DFT-r2SCAN gives Zr3FeSb3 (space group Cmc21) an average volume per atom of 21.6 Å3/atom.

r²SCAN+rVV10 gives Mg2HgSe3 (space group Cc, No. 9) an average volume per atom of 26.9 Å3/atom.

r²SCAN+rVV10 predicts that CsSc6S9 (space group P-31m) (no spin) has an average volume per atom of 25.4 Å3/atom.

DFT-r2SCAN predicts that Cs2Rb2Ge4Nb2O15 (space group C2) has an average volume per atom of 17.4 Å3/atom.

DFT-r2SCAN predicts that Ca15Eu(O2)16 (space group Amm2) has an average volume per atom of 12.1 Å3/atom.

DFT-r2SCAN predicts that AgTiO2F perovskite has an average volume per atom of 11.5 Å3/atom.

r²SCAN+rVV10 predicts that GdBi6InGe4Te15 (space group P3, No. 143) has an average volume per atom of 32.2 Å3/atom.

r²SCAN+rVV10 predicts that Li3Ba3Sm2ScO9 (space group Pnma) has an average volume per atom of 13.5 Å3/atom.

r²SCAN+rVV10 gives RbAc4Sb3S2 (space group R3m, No. 160) an average volume per atom of 36.7 Å3/atom.

DFT-r2SCAN predicts that Ti5Ta3Al2B8C2 (space group P63/mmc, No. 194) has an average volume per atom of 10.8 Å3/atom.

DFT-r2SCAN predicts that MnAs (space group P63/mmc, No. 194) has an average volume per atom of 17.8 Å3/atom. In experiments on MnAs (Pnma), the volume is 16.73 Å³/atom (diffraction).

DFT-r2SCAN predicts that LiHf2ZrS6 (space group P-31m, No. 162) has an average volume per atom of 21.5 Å3/atom.

DFT-r2SCAN gives CoZn2Ga (space group Cmmm) an average volume per atom of 15.5 Å3/atom.

optB86b-vdW gives PdBi (space group P4/nmm) an average volume per atom of 23.9 Å3/atom. In the lab, PdBi (P63/mmc) shows a volume of 22.04 Å³/atom (diffraction).

DFT-r2SCAN predicts that CsRh4GeSiAs (space group Pmmm, No. 47) has an average volume per atom of 20.7 Å3/atom.

DFT-r2SCAN gives Sr5Bi2O2 (space group Ima2, No. 46) an average volume per atom of 30.4 Å3/atom.

r²SCAN+rVV10 gives Cs2Hg (space group P-3m1, No. 164) an average volume per atom of 69.9 Å3/atom.

DFT-r2SCAN gives Ba12Cu10Zr11O39 (space group P-42m, No. 111) an average volume per atom of 15.2 Å3/atom.

r²SCAN+U+rVV10 gives Cu2InO4 (space group I41/a, No. 88) an average volume per atom of 10.2 Å3/atom.

r²SCAN+rVV10 gives Fe3Se7 (space group P21/c, No. 14) (spin polarisation off) an average volume per atom of 17.2 Å3/atom.

DFT-r2SCAN predicts that Li2VSiO5 (space group P4/nmm) has an average volume per atom of 9.9 Å3/atom. In experiments on it, the volume is 9.98 Å³/atom (293 K, diffraction).

DFT-r2SCAN gives Tl23Hg(P2O7)6 (space group P3, No. 143) an average volume per atom of 17.0 Å3/atom.

DFT-r2SCAN gives TiMoN2 (space group P63/mmc, No. 194) an average volume per atom of 9.8 Å3/atom.

DFT-r2SCAN predicts that Ti4Al2Bi (space group I4/mmm) has an average volume per atom of 17.9 Å3/atom.

DFT-r2SCAN gives olivine-type CaYGaO4 an average volume per atom of 14.1 Å3/atom.

DFT-r2SCAN predicts that Sr6Mg16Zn7 (space group Fm-3m, No. 225) has an average volume per atom of 24.5 Å3/atom.

vdW-DF-cx gives Cs3TaP8 (space group I4/mcm, No. 140) an average volume per atom of 32.1 Å3/atom.

r²SCAN+rVV10 gives MoTe2O7 (space group P21/c, No. 14) an average volume per atom of 14.3 Å3/atom. When it is measured, the volume is 14.65 Å³/atom (diffraction).

DFT-r2SCAN gives KBaScWO6 (space group F-43m, No. 216) an average volume per atom of 13.3 Å3/atom.

r²SCAN+U predicts that Rb5AuPu6Cl36 (space group R3, No. 146) has an average volume per atom of 33.8 Å3/atom.

DFT-r2SCAN gives Zr19VSb12N3Te (space group P312, No. 149) an average volume per atom of 20.5 Å3/atom.

DFT-r2SCAN predicts that La12Cu11AuO36 (space group P-1, No. 2) has an average volume per atom of 11.7 Å3/atom.